Calculations on TaCl4 (P4/mcc) with DFT-PBEsol (remark: doubtful) yield an electronic density of states near the Fermi level (within about 0.4 eV) of 0.078 states/eV per atom. With PET-OMat-S (machine-learned potential), we obtain for Ge$_3$Sn$_2$C$_3$ (P3m1) a formation energy per atom of 0.40 eV atom⁻¹. Calculations on Ba$_2$HfPbO$_6$ (P4/mmm) (fixed Ba$_2$TiPbO$_6$ cell) with HSEsol yield a calculated lowest direct band-gap energy E$_{dir}$ of 2.362 eV. With DFT-PBE, we obtain for SnGeSi$_{10}$ (Cm) (biaxially strained by -1.2% in the (010) plane) an average electron effective mass of 0.30 m₀. Calculations on SiGe5N8 (Pm) with DFT-PBE yield an average electron effective mass of 0.28 m₀. With PW91, we obtain for BaSnPCl (R3m) a formation energy per atom of -1.30 eV atom⁻¹. With MACE-MPA-0 (machine-learned potential), we obtain for Mg2CdZnO4 (P4mm) a lowest optical phonon frequency at Γ (imaginary shown as negative) of 81.08 1/cm. With DFT-PBE, we obtain for Si2N2O (Cmc21) (+1.2% biaxial strain in the (010) plane) a hole effective mass (harmonic mean over directions) of 2.115 m₀, an E$_{strain}$ of 3.129 meV/atom and a mean in-plane stress (negative in compression) of 3.499 GPa. With LAK, we obtain for a sheet of HfZrTiSe6 (+1.5% biaxial strain in its plane) an electron affinity (EA) of 5.17 eV. Calculations on chalcopyrite CdSiAs2 (I-42d) with DFT-PBEsol yield a lowest optical phonon frequency at Γ (imaginary shown as negative) of 44.69 1/cm. Calculations on Pb$_2$HfTiO$_6$ (P4/mmm) with DFT-PBEsol yield a formation energy per atom of -2.51 eV atom⁻¹. With DFT-r2SCAN, we obtain for WVS2Se2 (No. 187) a net spin moment of 0.16 μB per atom. Calculations on Hg4S2SeTe (R3m) with DFT-PBEsol yield a volume of 28.7 Å³/atom. With HSE06@PBE, we obtain for alpha-HGaO$_2$ a calculated VBM–CBM gap of 5.36 eV. Experiment gives HGaO2 (α, Pnma) an optical gap of 5.27 eV (direct allowed transition, sol-gel dip-coated film on quartz, UV-VIS absorption). With HSE06@PBE, we obtain for orthorhombic GeS (Pnma) (biaxially strained by +1.2% in the (100) plane) a calculated VBM–CBM gap of 1.95 eV. Experimentally, unstrained GeS (Pnma) has a band gap of 1.8 eV (300 K). With r²SCAN+rVV10, we obtain for TiSeTe (Pm) (remark: doubtful: it includes the strain energy of another functional's geometry) a formation energy per atom of -1.04 eV atom⁻¹. With DFT-PBE, we obtain for CoNiSi$_2$ (Pmn2$_1$) (biaxially strained by -0.5% in the (100) plane) a longest Co bond length in the first coordination shell of 2.743 Å and an out-of-plane strain ε$_⊥$ for the (100) orientation of 0.894 %. With DFT-PBE, we obtain for Lu$_6$Ni$_8$Zn$_{15}$ (Fm$\bar{3}$m) a volume of 15.9 Å³/atom. Calculations on BaAg2O2 (I41/amd) (on the lattice of SrAg2O2) with DFT-r2SCAN yield a lowest optical phonon frequency at Γ (imaginary shown as negative) of 23.47 1/cm. With rev-vdW-DF2, we obtain for V$_2$WMoS$_8$ (P$\bar{6}$m2) (biaxially strained by -0.75% in the (0001) plane) an out-of-plane strain ε$_⊥$ for the (0001) orientation of 0.325 %. Calculations on Cs$_3$LuBr$_6$ (Fm$\bar{3}$m) (P = 0.5 GPa) with DFT-PBEsol (remark: doubtful) yield a hole effective mass (harmonic mean over directions) of 2.343 m₀. With rev-vdW-DF2, we obtain for h-BN (biaxially strained by +3% in the (0001) plane) a volume of 9.5 Å³/atom. As measured, unstrained BN (P63/mmc) has a volume of 9.04 Å³/atom (diffraction). Calculations on ScIn3C3 (P-6m2) with DFT (LDA) yield an electronic density of states near the Fermi level (within about 0.2 eV) of 0.637 states/eV per atom. With LDA+U, we obtain for V$_2$Mo$_2$O$_{11}$ (R$\bar{3}$m) (remark: doubtful) a hole effective mass (harmonic mean over directions) of 1.926 m₀.